Calculated properties

[r2SCAN meta-GGA] YAg4Al2 in I4/mmm: shear modulus = 37 GPa, Young's modulus E = 98 GPa
[r2SCAN meta-GGA] Ti₁₀CuSn₆ in P-31m: density = 6.60 g/cm³, energy above the lowest-energy combination of other phases = 17 meV atom⁻¹, cohesive energy per atom = 4.51 eV atom⁻¹, DOS at EF = 0.69 per eV per atom
[r2SCAN meta-GGA] Fe₅Ni₇ (312) surface in C2/m: workfunction = 5.0 eV
[HSE06, on the structure from r²SCAN, of the electrons alone, at long wavelengths] inverse trirutile Cr₂WO₆ in P4₂/mnm: Δn = 0.135, n = 2.378
[r2SCAN meta-GGA] La₃Pd₅Si in Imma: computed band gap = 0.0 eV; vs observed: band gap = 0 eV (a metal, no gap)
[r2SCAN meta-GGA] Ca₃CdTi₈F₄₀ (111) surface in Cm: surface formation energy = 0.2 J/m²
[r2SCAN meta-GGA] fcc Y in Fm-3m, ISPIN = 1: cell volume per atom = 33 Å3/atom; vs observed: Y (P63/mmc): volume = 33.79 Å³/atom (diffraction)
[r2SCAN meta-GGA] MnFeB (101) surface in C2/m: workfunction = 4.0 eV